crystal, symmetry, case, theory, remark, result, expt.
VTiN, P4/nmm, -, optB86b-vdW, -, formation enthalpy -1.35 eV per atom, -
Rh4SrMg, F-43m, -, TM, -, cell volume per atom 17.4 Å^3/atom, -
TaLaBa2O6, R-3, -, r2SCAN-L, -, calculated minimum direct energy gap 3.949 eV, -
TiHf3CN3, Pmmm, -, PBEsol, -, θD from the mean sound velocity 582.2 K, -
Y4ZnAl, P4/mmm, -, HSE06, -, calculated bandgap energy 0.00 eV, -
HgCd3SSe3, Pm, -, PET-MAD-S 1.6 (machine-learned potential), -, transverse sound velocity vt of the polycrystalline aggregate 1.583 km/s; θD from the mean sound velocity 174.5 K, -
hexagonal ZnS, -, -, PBEsol, -, cell volume per atom 19.2 Å^3/atom, volume = 19.81 Å³/atom (diffraction)
Mo2STe3, P-3m1, (0001) plane strained biaxially by -1%, BEEF-vdW, -, cell volume per atom 24.5 Å^3/atom, -
Na4BaSb2, R-3m, -, PBEsol, doubtful, one-third of the trace of the high-frequency dielectric tensor 9.939; long-wavelength refractive index n∞ averaged over polarisation directions 3.153, -
PbIn2CaCl6, R3, -, PBEsol, -, θD from the mean sound velocity 134.2 K, -
InSiP, R3m, -, HSE06, -, calculated bandgap energy 1.51 eV, -
BaCu2HfS4, I222, -2.4% uniaxial strain along [100], PET-OMat-S (machine-learned potential), -, cell volume per atom 24.4 Å^3/atom, -
SnSrO3, Cmcm, -, N12, -, formation enthalpy -2.17 eV per atom, -
Pt2Ga3, P-3m1, -, HSE06, -, cell volume per atom 16.4 Å^3/atom, volume = 15.95 Å³/atom (diffraction)
MoTiGe4, Cmmm, -, LAK, -, formation enthalpy -0.07 eV per atom, -
Zn3Cd3S2Se4, P3m1, -, r2SCAN+rVV10, -, harmonic average of the effective mass of holes over crystal directions 0.379 m0, -
WMoO4, P4/mmm, -, HSE06, doubtful: the cell and its end members may not have kept one structure, ΔE_mix vs. Fm-3m MoO2 and Fm-3m WO2 -231.0 meV/atom, -
HfSrO3, Cmcm, (010) plane strained biaxially by -1.5%, r2SCAN, -, strain energy per atom 5.097 meV/atom; mean in-plane stress (negative in compression) -3.885 GPa, -
Ti2VSi2, P4/mbm, -1% uniaxial strain along [110], r2SCAN, without LO-TO splitting, highest-frequency Γ mode without LO–TO splitting 502 cm-1, -
LaAuSn, P63mc, +2% biaxial strain in the (0001) plane, LDA, "doubtful: the average over energy may be far from the value at the Fermi level itself, and can even change the other way", DOS within ~0.2 eV of EF 0.235 states/eV per atom, -
ceria (CeO2), -, (110) plane strained biaxially by -4.5%, revTPSS, -, calculated bandgap energy 2.00 eV, "unstrained CeO2 (fluorite, Fm-3m): band gap = 3.2 eV (single crystal, UV-visible absorption)"
RhTiLiSi, F-43m, -, HSE06, -, calculated bandgap energy 1.84 eV, -
CoNaF6, R-3, -, BLYP+SOC, -, largest on-site spin moment 1.269 Bohr magnetons; highest atom-resolved orbital moment mL in absolute value 0.160 Bohr magnetons, -
PbCa2Sb2, Immm, -, MACE-MPA-0 (machine-learned potential), -, formation enthalpy -0.66 eV per atom, -